{"compound": "elemental gallium-II", "space_group": "I4̄3d", "measured": "Ga (Cmcm): volume = 18.63 Å³/atom (220 K, diffraction)", "method": "GGA-PBEsol", "atomic volume [Å³ per atom]": 17.9}